compound, space group, case, theory, remark, volume [Å³ per atom], experiment
TaW3Si3Ge, Pmm2, -1.6% biaxial strain in the (100) plane, PBEsol, -, 14.8, -
ordered Hg0.5Zn0.5S, P3m1, pressure: 3 GPa, PET-OMat-S (machine-learned potential), -, 22.3, -
InGaNAs, P3m1, +3.6% axial strain in the [1-100] direction, PBEsol, -, 18.8, -
strontium aluminum zirconium oxide SrAl2ZrO6, R32, -, PET-OMat-S (machine-learned potential), -, 10.5, -
VGe2Sb, R3m, biaxially strained by +1.2% in the (0001) plane, LDA, -, 19.1, -
molybdenum chromium boride MoCrB8, C2/m, -1.6% axial strain in the [010] direction, PET-OMat-S (machine-learned potential), -, 7.9, -
Ga4Al3As6Bi, I-4m2, -, MACE-MPA-0 (machine-learned potential), -, 24.8, -
Pt2Mo-type VNi2, Immm, -, MEAM (force field), doubtful: it relaxed to a cell whose proportions differ from the given one's by over 8%, 12.1, volume 11.57 Å³/atom (diffraction)
LiIrIn2, Fm-3m, -, LDA, -, 16.4, volume 16.88 Å³/atom (diffraction)
barium iron tin telluride BaFeSnTe4, I-4, -, PET-OMat-S (machine-learned potential), -, 37.5, -
ordered Sc0.8In0.2N, R-3m, -, PET-MAD-S 1.6 (machine-learned potential), -, 11.5, -
HfSi2O6, C222, -, PBE, -, 17.2, -